DFT results

compound, space group, system, functional, remark, result, experiment
SnSi₅C₆, #156, "neutral missing Si atom (site 5 of 5), vs. pure elements, 36 atoms/cell", rSCAN, doubtful: it includes the strain energy of another functional's geometry, energy of formation 7.27 eV, -
Cd₂GaTaP₄, #25, "Mg atom occupying a Ga lattice site, 1 out of 4", GGA-PBEsol, -, a 3.903 Å; cell parameter along the b axis 8.095 Å; c-axis lattice parameter 5.871 Å; average nearest-neighbor distance at the 4-coordinate dopant site 2.545 Å; change in cell volume per atom 1.054 %, -
TaNb2Ru9, P-3m1, "(0001) surface, 20.0 Å film", LDA, -, theoretical bandgap energy 0.00 eV, -
zirconium(III) chloride (ZrCl₃), #193, -, r2SCAN+D3(BJ), doubtful, N(E) within ~0.4 eV of EF 0.497 states/eV per atom, -
NaLi3Ga4S8, P-4, -, HSE06@PBE, -, theoretical bandgap energy 3.92 eV, -
Pb₄SnS₃Te₂, #107, -, r²SCAN, -, a 4.370 Å; c-axis lattice parameter 30.97 Å; crystal density 7.292 g/cc; ⟨dNN⟩ 2.947 Å; closest atom–atom distance 2.800 Å, -
ferroelectric LiTaO3, R3c, -, PET-OMat-S (machine-learned potential), -, mean atomic volume 10.8 Å³ per atom, volume 10.56 Å³/atom (diffraction)
YBi₃Cl₁₂, #229, -, LDA, -, mean atomic volume 37.5 Å³ per atom, -
InBNP, R3m, -, PET-OMat-S (machine-learned potential), -, mean atomic volume 14.1 Å³ per atom, -
In₂GaAl₃P₃As₃(010), #8, slab thickness = 12.1 Å, HSE, -, E_vac − E_CBM 3.81 eV, -
TiSnS₄, #164, "Sb atom occupying a Ti lattice site, 1 out of 4", PBE+D3(BJ), -, a 3.585 Å; c-axis lattice parameter 11.35 Å; average nearest-neighbor distance at the 6-coordinate dopant site 2.570 Å; change in cell volume per atom 3.122 %, -
ω-zirconium, -, "neutral Zr vacancy (14-fold site), 36-atom supercell", GGA-PBE, -, N(E) within ~0.4 eV of EF 1.146 states/eV per atom, -